First-principles data

According to HSEsol, ordered Zr₀.₂₅Ti₀.₇₅O₂ (P1) (in the unit cell of Hf₃ZrO₈) has a calculated Eg (direct) of 4.014 eV.

According to PBE0, ordered Ge₀.₂Si₀.₈C (I4̄m2) (in the unit cell of SnSi₄C₅) has a calculated Eg (direct) of 3.199 eV.

According to r²SCAN, GaSb has a calculated Eg (direct) of 0.474 eV. As measured, it has a band gap of 0.7 eV (sphalerite).

At the PBE level, Ba2ZrPbO6 (Fm-3m) (-1.5% biaxial strain in the (111) plane) shows a calculated Eg (direct) of 2.537 eV.

According to LDA, ordered In₀.₅Al₀.₅N (P3m1) (under 5 GPa pressure) has a calculated Eg (direct) of 1.109 eV. When In0.5Al0.5N (alloy, wurtzite, P63mc) is measured, the optical gap is 2.56 eV (film, sputtered on sapphire, degenerate n-type 10^20-10^21 cm-3, Burstein-Moss shifted).

According to PBE, HfSn₃S₈ (R3̄m) has a calculated Eg (direct) of 0.804 eV.

At the HSE06@PBE level, SiO₂ (Cc) shows a calculated Eg (direct) of 7.426 eV. When SiO2 (P42/mnm) is measured, the optical gap is 8.75 eV (single crystal, 290 K, optical absorption threshold).

According to GW (G0W0@PBE), cubic PbTiO₃ has a calculated Eg (direct) of 2.842 eV.